Simulation summary

Task: estimate the r2SCAN+rVV10 result for Ir3CuAl12 (Pmm2).
Answer: density of states within about 0.4 eV of the Fermi energy 0.223 states/eV per atom

When BaAlGeH (P3m1) is measured, the highest zone-centre phonon is 1250 cm⁻¹ (powder, infrared and inelastic neutron scattering).
Task: estimate the PBEsol result for BaAlGeH (P3m1) (remark: without LO-TO splitting).
Answer: highest Γ-point phonon frequency 1244 cm⁻¹

Task: estimate the revTPSS result for Cs2TaNbO6 (Fm-3m).
Answer: E_form -2.33 eV atom⁻¹

Q: What does HSE03 give for InGe2SbTe5 (P3m1)?
A: The computed minimum direct band gap is 0.827 eV.

Q: What does PBEsol give for Zn6S5Se (P3m1) (+1.5% (0001) biaxial strain, out-of-plane dimension fixed)?
A: The computed minimum direct band gap is 1.482 eV.

Q: What does PBEsol give for ZrOTe (P-4m2) (remark: doubtful)?
A: The density of states within about 0.2 eV of the Fermi energy is 0.258 states/eV per atom.

Task: estimate the LDA (VWN) result for Sn3SSe2 (Immm) (cell parameters taken from Ge3SSe2).
Answer: computed energy band gap 0.00 eV

Q: What does MACE-MPA-0 (machine-learned potential) give for BaCaO2 (P4/mmm) (remark: without LO-TO splitting)?
A: The highest Γ-point phonon frequency is 336 cm⁻¹.

Q: What does EAM (force field) give for Fe2W (P63/mmc) (+2.4% shear strain between [0001] and [1-100])?
A: The E_strained − E_unstrained is 2.073 meV atom⁻¹ and the τ is 2.167 GPa.

Task: estimate the PBEsol result for Ga3ScO6 (R3) (on the lattice of Ga3AlO6).
Answer: computed minimum direct band gap 3.909 eV

Task: estimate the PET-OMat-S+D3(BJ) (machine-learned potential) result for tetragonal hafnia.
Answer: lowest q = 0 optical phonon frequency ν_opt (minus sign if imaginary) 78.19 cm⁻¹

Q: What does LDA give for SrEuCuO4 (I4mm)?
A: The computed energy band gap is 0.00 eV.